{"compound": "hexagonal Ga₃SmK₃B₁₂S₁₂I", "space_group": "P6₃22, #182", "measured": "volume 21.05 Å³/atom (293 K, diffraction)", "method": "AM05", "mean atomic volume [Å³ per atom]": 21.1}
{"compound": "Magnéli phase V₅O₉", "space_group": "P1̄, #2", "method": "HSEsol", "net spin moment [μB per atom]": 0.50}
{"compound": "monoclinic Ti₃Nd₂BaO₁₀", "space_group": "P2₁/m, #11", "method": "revPBE", "ΔEf [eV/atom]": -3.06}
{"compound": "Ba2B6O9(OH)4", "space_group": "P21", "system": "on the r2SCAN structure", "method": "LC-ωPBE", "calculated bandgap [eV]": 12.92}